Simulation summary

We ran CHGNet 0.3.0 (machine-learned potential) on A15 vanadium-gallium and found that its volume is 13.7 Å³ per atom. When BiAu5 (R32, No. 155) is calculated with PET-MAD-S 1.6 (machine-learned potential) (remark: doubtful: it relaxed to a cell whose proportions differ from the given one's by over 8%), the volume is 19.4 Å³ per atom. We ran DFT (PBEsol) on Co8Nb3Ta (P3m1, No. 156) (spins ferromagnetic) and found that its volume is 12.2 Å³ per atom. When Bi2AuTl (P4/mmm, No. 123) is calculated with SevenNet-0 (machine-learned potential) (remark: doubtful: it relaxed to a cell whose proportions differ from the given one's by over 8%), the volume is 28.7 Å³ per atom. We ran MACE-MPA-0 (machine-learned potential) on magnesium tin nitride (Ima2, No. 46) and found that its volume is 17.1 Å³ per atom. When AuAgS (Cmcm, No. 63) (+1.5% biaxial strain in the (001) plane) is calculated with DFT (PBEsol), the volume is 20.0 Å³ per atom. We ran PET-OMat-S (machine-learned potential) on V2RuNiSi2 (R3m) and found that its volume is 14.6 Å³ per atom. When SnHfO4 (Pmn21, No. 31) (at 2 GPa) is calculated with DFT (PBEsol), the volume is 12.4 Å³ per atom. When Y3CF5 (P-62m, No. 189) is calculated with DFT (PBEsol), the volume is 14.2 Å³ per atom. When VK2RbO3 (P213, No. 198) is calculated with PBE+U, the volume is 24.1 Å³ per atom. We ran r2SCAN meta-GGA on TiHfSrBaO6 (Cm, No. 8) (+1% uniaxial strain along [001]) and found that its volume is 13.3 Å³ per atom. We ran SevenNet-l3i5 (machine-learned potential) on NiCoFe (Imm2, No. 44) and found that its volume is 10.9 Å³ per atom. We ran DFT (PBEsol) on YSc4In2N7 (R3m) (-3% biaxial strain in the (11-20) plane) and found that its volume is 11.5 Å³ per atom. When Ni8YLaB2 (P6/mmm, No. 191) is calculated with DFT (PBE), the volume is 12.7 Å³ per atom. When Zn3Cd5S7Se (P3m1, No. 156) is calculated with PET-OMat-S (machine-learned potential), the volume is 24.3 Å³ per atom. We ran PET-OMAD-S (machine-learned potential) on AlSc4N5 (R-3m, No. 166) (-1.2% biaxial strain in the (0001) plane) and found that its volume is 10.4 Å³ per atom. When RbLaS2 (R-3m) (-0.8% uniaxial strain along [0001]) is calculated with DFT (PBEsol), the volume is 29.6 Å³ per atom. Measurements on unstrained RbLaS2 (R-3m) find a volume of 30.54 Å³/atom (293 K, diffraction). When 2H-SiC (P63mc) (started as wurtzite) is calculated with rev-vdW-DF2, the volume is 10.4 Å³ per atom. As measured, it has a volume of 10.34 Å³/atom (diffraction). We ran MACE-MPA-0 (machine-learned potential) on Mo4W (Fmmm, No. 69) and found that its volume is 15.7 Å³ per atom. We ran DFT (PBEsol) on rock-salt YAs (Fm-3m) and found that its volume is 23.8 Å³ per atom. In experiments on YAs (Fm-3m), the volume is 24.21 Å³/atom (diffraction). We ran DFT (PBEsol) on Li3Ag3NAs (P3m1) and found that its volume is 14.6 Å³ per atom. When In2ZrN2S2 (P-6m2) is calculated with r2SCAN meta-GGA, the volume is 17.9 Å³ per atom. When AlGa3PAs3 (R3m, No. 160) (+2% biaxial strain in the (0001) plane) is calculated with GFN1-xTB (tight binding), the volume is 23.7 Å³ per atom. When CSi7 (R3, No. 146) (-0.8% biaxial strain in the (0001) plane) is calculated with DFT (PBE), the volume is 16.0 Å³ per atom. We ran DFT (PBEsol) on AlIn2Sc3N6 (P3m1, No. 156) and found that its volume is 11.2 Å³ per atom. When H2CdGeO4 (Pm, No. 6) is calculated with DFT-LDA, the volume is 8.6 Å³ per atom. We ran DFT (PBE) on Ni9PtMn2 (P4/mmm, No. 123) and found that its volume is 11.7 Å³ per atom. We ran DFT-LDA on elemental selenium (C2/m, No. 12) and found that its volume is 21.5 Å³ per atom. In experiments on Se (P21/c), the volume is 29.25 Å³/atom (150 K, diffraction). We ran r2SCAN meta-GGA on W2TaN3 (P-3m1, No. 164) (at 9 GPa) and found that its volume is 10.2 Å³ per atom. When ditantalum pentoxide (Pmmn, No. 59) (+1.5% uniaxial strain along [001]) is calculated with DFT (PBEsol), the volume is 14.0 Å³ per atom. In the lab, unstrained Ta2O5 (Pmmm) shows a volume of 12.73 Å³/atom (diffraction). When Cu2Cr6CN (Fm-3m, No. 225) (+3.6% biaxial strain in the (111) plane) is calculated with CHGNet 0.3.0 (machine-learned potential), the volume is 11.3 Å³ per atom. We ran PET-OMat-S (machine-learned potential) on H2PbNi2As2O10 (C2/m) (remark: not the ground state) and found that its volume is 11.5 Å³ per atom.